DFT results

| Compound | Symmetry | Case | Method | Remark | Cell volume per atom [A^3/atom] | expt. |
|---|---|---|---|---|---|---|
| cubic Np | Im-3m, No. 229 | - | PBEsol | - | 16.8 | Np (Pnma): volume = 19.22 Å³/atom (diffraction) |
| monoclinic MoWCoNi2Si4 | C2, No. 5 | external pressure of 16 GPa | HSE06 | - | 12.8 | - |
| orthorhombic MgHg3STe3 | Pmm2, No. 25 | - | PBEsol | - | 31.4 | - |
| Si4CN3 | Cmmm | - | PET-MAD-S 1.6 (machine-learned potential) | - | 9.0 | - |
| WTiMo2S8 | Imm2 | - | r²SCAN+D3(BJ) | - | 18.1 | - |
| chalcopyrite CuAlS2 | I-42d | - | r²SCAN | - | 18.3 | volume = 18.57 Å³/atom (diffraction) |
| hexagonal WNi3 | P63/mmc, No. 194 | - | r²SCAN | - | 11.7 | - |
| monoclinic C6H18Cl4P2Si | P21/c, No. 14 | external pressure of 0.5 GPa | HSE06+D3 | - | 10.7 | C6H18Cl4P2Si (P21/c) at ambient pressure: volume = 11.17 Å³/atom (120 K, diffraction) |
| SrAu3Ge | P4/nmm | - | HSE06 | - | 22.4 | volume = 21.61 Å³/atom (173 K, diffraction) |
| tetragonal Ta2B | I4/mcm, No. 140 | +3% (001) biaxial strain | PBEsol | - | 13.9 | unstrained Ta2B (I4/mcm): volume = 13.56 Å³/atom (diffraction) |
| NpSn3 | Pm-3m | - | r²SCAN | - | 25.9 | volume = 24.77 Å³/atom (diffraction) |
| cubic TiOsFeAl | F-43m, No. 216 | - | MACE-MPA-0 (machine-learned potential) | - | 13.6 | - |
| wurtzite HgS | P63mc, No. 186 | - | PET-OMat-S (machine-learned potential) | - | 27.0 | HgS (F-43m): volume = 25.05 Å³/atom (diffraction) |
| cubic Pd3Mg7 | Im-3m, No. 229 | - | r²SCAN | - | 19.8 | - |
| orthorhombic CsAuHgO2 | Cmme, No. 67 | - | MACE-MPA-0 (machine-learned potential) | - | 23.4 | - |
| tetragonal CdZn3O4 | P-4m2, No. 115 | - | WC | - | 12.7 | - |
| tetragonal Hf4CoP | P4/mcc, No. 124 | -2.25% strain applied along the [001] axis | CHGNet 0.3.0 (machine-learned potential) | - | 18.1 | - |
| orthorhombic Ca2Nb2SnGe | Cmcm, No. 63 | -0.5% strain applied along the [010] axis | SevenNet-l3i5 (machine-learned potential) | - | 23.5 | - |
| A7 P | - | -1% (0001) biaxial strain | r²SCAN+D3(BJ) | - | 15.2 | unstrained P (Cmce): volume = 19.03 Å³/atom (293 K, diffraction) |
| tetragonal AuCu2GaS4 | I-42m, No. 121 | +1% (001) biaxial strain | PBEsol | - | 19.1 | - |
| tetragonal MgCdS2 | P4/mmm, No. 123 | external pressure of 3 GPa | r²SCAN0 | - | 18.3 | - |
| tetragonal CdRhCo2C | P4/mmm, No. 123 | - | rSCAN | doubtful | 12.2 | - |
| ZrPt2Se6 | C2/m | -1.2% biaxial strain in the (001) plane | HSE06+D3 | - | 22.7 | - |
| In2AlSe4 | I-4 | - | PBEsol | - | 28.4 | - |
| rhombohedral NaFeO3 | R-3, No. 148 | - | MACE-MPA-0+D3(BJ) (machine-learned potential) | - | 11.7 | - |
| orthorhombic RuNiCu | Imm2, No. 44 | +1.6% strain applied along the [010] axis | PBEsol | - | 11.9 | - |
| monoclinic Sn3Si3C4Ge2 | Cm, No. 8 | - | MACE-MPA-0 (machine-learned potential) | - | 16.7 | - |
| orthorhombic BaTiP2 | Cmcm, No. 63 | - | OFR2 | - | 23.6 | - |
| tetragonal ZnHg4Se2Te3 | I-4m2, No. 119 | - | Stillinger-Weber (force field) | - | 30.3 | - |
| tetragonal TiMn2Fe5 | I4/mmm, No. 139 | +3% (001) biaxial strain | SevenNet-l3i5 (machine-learned potential) | - | 11.6 | - |
| Cu2SiSe3 | Cc | - | HSE06 | - | 21.0 | - |
| Ga2Al4P3Sb3 | P-4m2 | - | PBEsol | - | 24.3 | - |